DFT results

crystal	space group	theory	theoretical band gap [eV]	measured
AgGaSSe	Cc	mBJ	1.82	AgGaSSe (alloy, I-42d): band gap 2.33 eV (nanostructure, UV-vis absorption edge extrapolation)